Simulation summary

formula  space group  system  method  remark  volume [Å³/atom]  experiment
Hf4RhAu  P4/mmm, No. 123  -  PBEsol  -  19.0  -
BeZn2OTe2  P63mc  -  PBE0  -  21.2  -
Mg2TeSe  P4/mmm, No. 123  -  r2SCAN+D4  -  23.2  -
Y2CuAu  Fm-3m, No. 225  -  SCAN  -  21.6  -
NaLi2Se3S6  Imm2  -  PBEsol  -  20.6  -
Ba4AsTe2I  I4/mmm  -  PBEsol  -  40.8  -
Cd2Sb2O7  Fd-3m, No. 227  -  r2SCAN+D3(BJ)-ATM  -  12.3  -
Zr6Al2GaC3  C2/m, No. 12  ε_biax = -3% in the (001) plane  r2SCAN+SOC  -  16.5  -
TiNbSnC  P-3m1, No. 164  -  optB88-vdW  -  15.9  -
Ni2Ga2Sn  P-3m1, No. 164  ε_biax = -3% in the (0001) plane  r2SCAN-L  -  14.9  -
Au2BrI  P4_2cm, No. 101  -  PBEsol+D3(BJ)  -  26.9  -
V3Mn  Cmmm  -  HSE03  -  12.3  -
SnGeSe2  Cm  -  r2SCAN  -  25.7  -
Ta4W  I4/m, No. 87  -  LDA  -  16.8  -
Be2Al2Si2P5N  P1, No. 1  uniaxially strained by -2.4% along [100]  r2SCAN  -  15.8  -
YSc2In3S6  C2/m  -  MACE-MPA-0 (machine-learned potential)  -  24.1  -
TiRu2Ni  P4/mmm, No. 123  -  HSE03  -  13.0  -
ZrAgAl  P-6m2, No. 187  uniaxially strained by -1.5% along [0001]  SOGGA  -  18.0  -
TaAu  Pmmn  -  PET-OMAD-S (machine-learned potential)  -  17.2  -
β-Si3N4  -  uniaxially strained by -1.5% along [11-20]  MACE-MPA-0 (machine-learned potential)  -  10.5  unstrained Si3N4 (P63/m): volume 10.40 Å³/atom (295 K, diffraction)
N  C222_1, No. 20  -  LDA  doubtful: the cell isn't fully relaxed  15.0  -
ScPt6In  P4/mmm, No. 123  -  r2SCAN+SOC  -  15.9  -
Ta4Mo3Pt  Pmmm, No. 47  -  r2SCAN+D3(BJ)-ATM  -  16.5  -
La3SnN  Imm2, No. 44  -  SG4  -  27.3  -
HfCu6Ga  P4/mmm  -  PBEsol  -  13.1  -
Zr2CoNi  P21/m  -0.5% biaxial strain in the (001) plane  MACE-MPA-0 (machine-learned potential)  -  16.6  -
BaCa  P4/mmm, No. 123  -  HSE06  -  56.1  -
BaCuAs2  Cmcm, No. 63  ε_biax = -1% in the (001) plane  PBEsol  -  21.6  -
CaAu4ZnIn  I-4m2, No. 119  -  LDA  -  18.3  -
Ga2S3  R-3c, No. 167  -  SevenNet-0 (machine-learned potential)  -  19.0  Ga2S3 (Cc): volume 21.34 Å³/atom (294 K, diffraction)
NbW2Mo  F-43m  -  LDA  -  15.7  -
ZrAg5Ga  P4/mmm  -  r2SCAN+SOC  -  19.0  -